- WMo2TiSe8 (space group P3m1, no. 156): r2SCAN+D3(BJ) lattice constant a 3.340 Å, lattice constant c 25.87 Å, density 7.011 g/cm³, mean distance to the nearest neighbour 2.532 Å, shortest distance from Mo to its first shell of neighbours 2.532 Å, longest distance from Mo to its first shell of neighbours 2.533 Å
- Ba3SiO (space group Pm-3m, no. 221): revTPSS volume 30.6 Å³/atom
- Ti4Al3 (space group P6/mmm), -1% uniaxial strain along [11-20]: r2SCAN lattice constant a 5.139 Å, lattice constant c 4.944 Å, density 4.023 g/cm³, mean distance to the nearest neighbour 2.567 Å, shortest distance from Ti to its first shell of neighbours 2.273 Å, longest distance from Ti to its first shell of neighbours 3.189 Å
- PbCoS2 (space group P4/nmm, no. 129), AFM, alternating (100) planes: GAM (remark: doubtful) net moment 0.00 μB/atom
- YNi4SnAl2 (space group R-3m): LDA volume 14.7 Å³/atom
- V2CrMn3 (space group R-3m, no. 166): TM (remark: doubtful: it includes the strain energy of another functional's geometry) energy of formation -0.03 eV/atom
- Sc3SbIn2F14 (space group Imm2, no. 44): N12-SX onset of strong absorption (10 per μm) 5.595 eV, reflectance at 589 nm 6.836 %, refractive index at 589 nm 1.708, extinction coefficient at 589 nm 0.000, refractive index at 193 nm 2.090, extinction coefficient at 193 nm 0.917
- Hf3Pb (space group Pm-3n, no. 223): PBEsol density of states within about 0.2 eV of the Fermi level 1.224 states/eV per atom
- ScZrTaO6 (space group P42nm, no. 102), at 20 GPa: SevenNet-0 (machine-learned potential) volume 11.5 Å³/atom
- Rb2ZnSnTe4 (space group I-42m), -1.5% uniaxial strain along [001], other dimensions held: sX-LDA mean electron mass 0.34 m_e
- Ru2Al3 (space group I4/mmm, no. 139), -1.5% (001) biaxial strain, out-of-plane dimension fixed: revTPSS density of states within about 0.2 eV of the Fermi level 0.263 states/eV per atom
- C12H8N2S4 (space group P-1, no. 2): rVV10 calculated smallest direct gap 1.082 eV
- ordered PbSe0.5Te0.5 (space group Fd-3m, no. 227): r2SCAN+rVV10 (remark: doubtful: it includes the strain energy of another functional's geometry) energy relative to the P4/mmm order -30.39 meV/atom
- Mo3PtB4 (space group Pmmm, no. 47), uniaxial strain ε = +0.5% along [100]: PBEsol density of states within about 0.2 eV of the Fermi level 0.482 states/eV per atom, energy relative to the unstrained cell 0.171 meV/atom, uniaxial stress, positive in tension 1.415 GPa
- L12 PtCo3, -2.4% (110) biaxial strain, out-of-plane dimension fixed: PET-OMat-S (machine-learned potential) energy relative to the unstrained cell 31.25 meV/atom, mean in-plane stress, positive in tension -20.32 GPa
- Zn4S2SeTe (space group P3m1, no. 156), uniaxial strain ε = +2% along [0001]: r2SCAN hole mass (harmonic mean over directions) 0.318 m_e, energy relative to the unstrained cell 3.114 meV/atom, uniaxial stress, positive in tension 2.277 GPa
- S (space group P3221, no. 154), at 1 GPa: GW (G₀W₀@PBE) calculated smallest direct gap 3.481 eV
- Ru2Nb2C3 (space group C2/m, no. 12), biaxially strained by -1% in the (010) plane: PET-OMat-S (machine-learned potential) energy relative to the unstrained cell 2.597 meV/atom, mean in-plane stress, positive in tension -3.332 GPa
- Ga2B2NAs3 (space group Amm2): vdW-DF3-opt1 density of states within about 0.2 eV of the Fermi level 0.124 states/eV per atom
- LiZr3O6 (space group Cm, no. 8): HSE06 density of states within about 0.2 eV of the Fermi level 0.149 states/eV per atom
- Ba2Li6In (space group P-3m1, no. 164), uniaxial strain ε = -3% along [0001]: r2SCAN (remark: doubtful: the k-mesh, or the interpolation on it, may be too coarse) density of states within about 0.2 eV of the Fermi level 0.615 states/eV per atom
- Hg8S6TeSe (space group Pm, no. 6): PET-OMAD-S (machine-learned potential) (remark: without LO-TO splitting) top optical phonon 278 cm-1
- WCo4Al3 (space group I4/mmm, no. 139): HSE06 net moment 0.39 μB/atom
- In4GeBi2Te (space group I-42m, no. 121): PBEsol (remark: without LO-TO splitting) top optical phonon 214 cm-1
- InAl5NSb5 (space group P3m1, no. 156): AM05 calculated band gap 0.00 eV
- NiAgB2F8 (space group P-3m1, no. 164): SevenNet-l3i5 (machine-learned potential) bulk modulus 16 GPa
- C10H16N2O2 (space group P-1, no. 2), at 0.5 GPa: vdW-DF-cx volume 7.7 Å³/atom; vs lab value: C10H16N2O2 (P-1) at ambient pressure: volume 8.25 Å³/atom (150 K, diffraction)
- Cd3GeS3Te (space group Amm2, no. 38), biaxially strained by -4.5% in the (001) plane: HLE17 calculated smallest direct gap 2.037 eV
- LaCuF6 (space group R-3): PBEsol energy of formation -2.69 eV/atom
- HfZr3Sb2P2 (space group P3m1, no. 156): vdW-DF (remark: doubtful: it includes the strain energy of another functional's geometry) energy of formation -1.04 eV/atom
- Ti2Mo3 (space group R-3m, no. 166): HSE06 volume 15.6 Å³/atom
- Mo3NbCN2 (space group Imm2, no. 44): r2SCAN density of states within about 0.2 eV of the Fermi level 0.478 states/eV per atom